Sn$_{3}$PbO$_{8}$ (Pm, no. 6), under biaxial strain of +2% in the (001) plane by SCAN+rVV10 => median ħω of optical transitions 6.944 eV
ordered KAl$_{0.5}$Ga$_{0.5}$Se$_{2}$ (P1, no. 1) by HSE06 => cell volume per atom 31.1 Å3/atom
W$_{2}$Ru$_{5}$Ni (Amm2, no. 38), under biaxial strain of -1% in the (001) plane by PBEsol => density of states within about 0.2 eV of the Fermi energy 0.656 states/eV per atom, E$_{strain}$ 5.382 meV atom⁻¹, mean biaxial stress (tension positive) -6.509 GPa
Ni$_{4}$Cu$_{3}$ (I4/mmm, no. 139), under biaxial strain of -1.5% in the (001) plane by r2SCAN => lattice strain Δd/d$_{0}$ of the (001) planes 1.926 %
YCd$_{2}$ (Cmcm, no. 63) by rVV10 => calculated E$_{gap}$ 0.00 eV
Mo$_{2}$Cu$_{3}$Ni$_{3}$ (P$\bar{6}$m2, no. 187) by RPA@r2SCAN => ΔE$_{f}$ 0.21 eV per atom
γ-palladium chloride by rVV10 => cell volume per atom 22.5 Å3/atom; vs experiment: PdCl2 (Pnnm): volume = 23.33 Å³/atom (diffraction)
RbZn$_{4}$As$_{3}$ (P4/mmm, no. 123) by r2SCAN (remark: without LO-TO splitting) => top zone-centre optical mode 232 cm⁻¹